First-principles data

## tetragonal scheelite BiVO4, As_Bi, 1 in every 4 substituted
RS-DDH results
calculated maximum gap around the Fermi energy: 3.661 eV
calculated energy gap between occupied and unoccupied states: 3.661 eV

## InSnTe (indium tin telluride), Ga_Sn in a sheet, 1 in every 8 substituted
HSE12 results
calculated maximum gap around the Fermi energy: 0.785 eV
calculated energy gap between occupied and unoccupied states: 0.000 eV

## Hf3S3Se2Te, neutral Vac_S in a sheet, simulation box of 36 atoms
HSE06 results
calculated maximum gap around the Fermi energy: 1.298 eV
largest on-site spin moment: 0.000 μB

## SnSSe [C2], neutral Sn-on-Se antisite, 36-atom cell
PBE0 results
calculated maximum gap around the Fermi energy: 2.571 eV
calculated energy gap between occupied and unoccupied states: 2.571 eV
measured: SnSSe (alloy, P-3m1): band gap 1.59 eV (nanostructure, diffuse reflectance)

## IrSF, Ni_Ir in a sheet, 1 in every 12 substituted
HSE12s results
calculated maximum gap around the Fermi energy: 2.080 eV
total magnetization of the cell: 1 μB
largest on-site spin moment: 1.616 μB

## NaCuMnSe2 (sodium copper manganese selenide) [Cm]
revM06 results
calculated maximum gap around the Fermi energy: 3.436 eV
calculated energy gap between occupied and unoccupied states: 3.436 eV
largest on-site spin moment: 4.471 μB

## Co4B6O13 [I-43m], neutral Vac_B, simulation box of 46 atoms
HSE12 results
remark: not the ground state
calculated maximum gap around the Fermi energy: 2.148 eV
calculated energy gap between occupied and unoccupied states: 0.505 eV
total magnetization of the cell: 27 μB
largest on-site spin moment: 2.846 μB

## Cd2ZnSSe2 [Cmc21], Mg substituting for Zn, 1 in 6
RS-DDH results
calculated maximum gap around the Fermi energy: 2.149 eV
calculated energy gap between occupied and unoccupied states: 2.149 eV